[DD-PBE0+SOC] chalcopyrite MgSiP2 [I-42d]: theoretical direct gap Eg,dir = 2.017 eV [measured: band gap = 2.34 eV (chalcopyrite, UV-vis-NIR transmittance)]
[DFT-HSE06] MnPtAg [I4mm]: lowest zone-centre optic mode frequency (negative when imaginary) = 116.7 cm⁻¹
[DFT-HSE06] ScSeO [No. 64]: cell volume per atom = 15 Å^3/atom
[HISS] T′-La2CuO4 [I4/mmm], +1% biaxial strain in the (110) plane: theoretical VBM–CBM gap = 0.0 eV
[DFT-r2SCAN] Sc3ZnO [No. 221]: density of states within about 0.4 eV of the Fermi energy = 0.436 states/eV per atom
[DFT-r2SCAN] Mg3ZnO4 [No. 166]: cell volume per atom = 9 Å^3/atom
[DFT-PBEsol] V2S3 [No. 167], external pressure of 4 GPa: cell volume per atom = 15 Å^3/atom
[DFT-HSE06] ScZrCdZn [P4mm]: density of states within about 0.2 eV of the Fermi energy = 0.522 states/eV per atom, Fermi velocity averaged over the Fermi surface = 3.524 10⁵ m/s